Q: What does PBEsol give for ZrAuCuSn [Pmmm] (remark: without LO-TO splitting)?
A: The highest zone-center phonon frequency is 227 cm-1.

Task: estimate the r2SCAN result for TiPd3 [I4/mmm].
Answer: lowest optical phonon at the zone centre (negative if imaginary) 135.8 cm⁻¹

Q: What does rVV10+SOC give for Cu3Au-type MnNi3 (+2% [110] uniaxial strain, lateral dimensions fixed)?
A: The density of states within about 0.2 eV of the Fermi level is 1.043 states/eV per atom, the largest spin moment on one atom is 3.165 μB and the largest orbital moment on one atom, in size is 0.029 μB.
In experiments on unstrained MnNi3 (Pm-3m), the ordered moment is 3.5 μB (for Mn, roughly).

Q: What does PBEsol give for Y3Tl3ZrTe8 [R-3m]?
A: The formation energy is -0.98 eV/atom.

Task: estimate the PBEsol result for FeCdSn2SbAs3 [Cm] (remark: not the ground state).
Answer: net magnetic moment 0.33 μB/atom

Q: What does PBEsol give for Pd4Al3 [Immm]?
A: The transverse speed of sound in a polycrystal is 2.370 km/s and the elastic Debye temperature is 326.6 K.

Q: What does r2SCAN give for YPd3Au2 [Cmmm]?
A: The density of states within about 0.4 eV of the Fermi level is 0.473 states/eV per atom and the highest zone-centre vibration of the computed cell is 266.0 cm⁻¹.

Q: What does PET-OMAD-S (machine-learned potential) give for PbSiGe6 [I-4]?
A: The lowest optical phonon at the zone centre (negative if imaginary) is 52.60 cm⁻¹.

Task: estimate the HSE06+D3 result for SrOCl [C2/m].
Answer: mean distance from the Sr site to its 7 nearest neighbours 2.722 Å

Task: estimate the r2SCAN result for half-Heusler TaPtGa.
Answer: formation energy -0.69 eV/atom

Q: What does HSE06 give for PdPt2Bi2 [R-3m]?
A: The lowest optical phonon at the zone centre (negative if imaginary) is 75.52 cm⁻¹.

Task: estimate the MACE-MPA-0 (machine-learned potential) result for WSi3C4 [Amm2] (-1.5% biaxial strain in the (001) plane) (remark: without LO-TO splitting).
Answer: highest zone-center phonon frequency 726 cm-1

Q: What does r²SCAN+rVV10 give for CdMnSe2 [Pmm2] (remark: not the ground state)?
A: The calculated band gap is 0.69 eV.

Q: What does r2SCAN give for In3PSb2 [P3m1]?
A: The lowest optical phonon at the zone centre (negative if imaginary) is 24.40 cm⁻¹.

Q: What does PBEsol+DMFT give for niobium trialuminide [R-3m]?
A: The calculated band gap is 0.00 eV.
Experiment gives NbAl3 (phase not stated) a band gap of 0 eV (metallic, no gap).

Task: estimate the PBEsol result for MgPbF6 [Fm-3m].
Answer: static dielectric constant 5.8

Q: What does LDA give for Sc4As3Sb [Cmmm]?
A: The density of states within about 0.2 eV of the Fermi level is 0.157 states/eV per atom.

Q: What does AM05 give for Ga3AlBP5 [R3m]?
A: The mean electron effective mass is 0.23 m_e.

Q: What does PBEsol give for La6TlIn3 [Pmm2]?
A: The volume is 30.7 Å³/atom.

Task: estimate the PBEsol result for ZrNbZn [I4mm] (remark: without LO-TO splitting).
Answer: highest zone-center phonon frequency 207 cm-1

Task: estimate the PBEsol result for TaWRu4Rh2 [P4/mmm].
Answer: density of states within about 0.2 eV of the Fermi level 0.833 states/eV per atom, shear modulus (Hill average) 170.3 GPa, Young's modulus (Hill average) 432.9 GPa, elastic constant C11 571.8 GPa, elastic constant C12 130.3 GPa and elastic constant C13 243.5 GPa

Q: What does PBE0 give for Y2GaAlN4 [I-4]?
A: The calculated smallest direct gap is 4.725 eV.

Task: estimate the LDA result for TaZrWMo [P4mm].
Answer: volume 16.8 Å³/atom

Task: estimate the HSE06 result for W4PdSi5 [P4/mmm].
Answer: calculated band gap 0.00 eV

Q: What does PET-OMAD-S (machine-learned potential) give for In5N3P2 [R-3m]?
A: The lowest optical phonon at the zone centre (negative if imaginary) is 61.39 cm⁻¹.

Q: What does SevenNet-l3i5 (machine-learned potential) give for Y6N3S2O [C2/m] (constrained to the Sc6N3S2O lattice)?
A: The lowest optical phonon at the zone centre (negative if imaginary) is 155.1 cm⁻¹.

Task: estimate the r2SCAN result for Ru2Si [P-62m].
Answer: density of states within about 0.2 eV of the Fermi level 0.665 states/eV per atom

Q: What does rVV10 give for cyanogen [Pbca] (under 4 GPa pressure)?
A: The lowest optical phonon at the zone centre (negative if imaginary) is 68.20 cm⁻¹.

Task: estimate the r²SCAN+SOC result for In2Al3As2Sb3 [R3m].
Answer: formation energy -0.31 eV/atom

Q: What does PBEsol give for Al2LaInSi [I4mm]?
A: The density of states within about 0.2 eV of the Fermi level is 0.438 states/eV per atom, the shear modulus (Hill average) is 17.14 GPa, the Young's modulus (Hill average) is 47.68 GPa, the elastic constant C11 is 82.81 GPa, the elastic constant C12 is 70.51 GPa and the elastic constant C13 is 61.72 GPa.

Task: estimate the SevenNet-0 (machine-learned potential) result for ZnLaLuSiO6 [R3].
Answer: bulk modulus 160 GPa

Q: What does AM05+U give for Eu2BiSb2 [Immm]?
A: The net magnetic moment is 2.81 μB/atom.